Simulation summary

According to r2SCAN, Ag2PbS3 [P21/c, no. 14] has a volume per atom of 25.9 A^3/atom.
According to r2SCAN, LiZn3Ga [P21/m, no. 11] has a volume per atom of 14.7 A^3/atom.
At the r2SCAN+rVV10 level, Ba2Si5N8 [Pmn21, no. 31] shows a volume per atom of 12.5 A^3/atom.
At the r2SCAN level, Sc3ReO [Cmcm, no. 63] shows a volume per atom of 16.2 A^3/atom.
At the HSE06 level, Ga4Sb2S9 [P-3c1, no. 165] shows a volume per atom of 20.5 A^3/atom.
At the r2SCAN level, V10Ge3Si3 [Fmm2, no. 42] shows a volume per atom of 13.4 A^3/atom.
At the r2SCAN level, hexagonal dimanganese phosphide shows a volume per atom of 12.4 A^3/atom. In the lab, Mn2P (P-62m) shows a volume of 12.26 Å³/atom (diffraction).
At the r2SCAN level, SrC6 [P63/mmc] shows a volume per atom of 11.4 A^3/atom.
According to HSE06, GaSbO3 [Pcca, no. 54] has a volume per atom of 13.5 A^3/atom.
According to r2SCAN, BaPd2Al [Pmmn, no. 59] has a volume per atom of 23.9 A^3/atom.
At the r2SCAN+rVV10 level, BaSrCaWO6 [Cm] shows a volume per atom of 14.2 A^3/atom.
At the r2SCAN+U level, CdNi2TeO6 [R3, no. 146] shows a volume per atom of 11.3 A^3/atom.
At the r2SCAN level, Fe3InSi2 [P6/mmm, no. 191] shows a volume per atom of 14.5 A^3/atom.
At the r2SCAN level, ThCoC2 [Amm2, no. 38] shows a volume per atom of 13.1 A^3/atom.
At the HSE06 level, double perovskite NaLaMgWO6 [C2/m, no. 12] shows a volume per atom of 12.0 A^3/atom. When it is measured, the volume is 12.05 Å³/atom (diffraction).
At the r2SCAN level, ScCdIn2 [P4/mmm, no. 123] shows a volume per atom of 22.0 A^3/atom.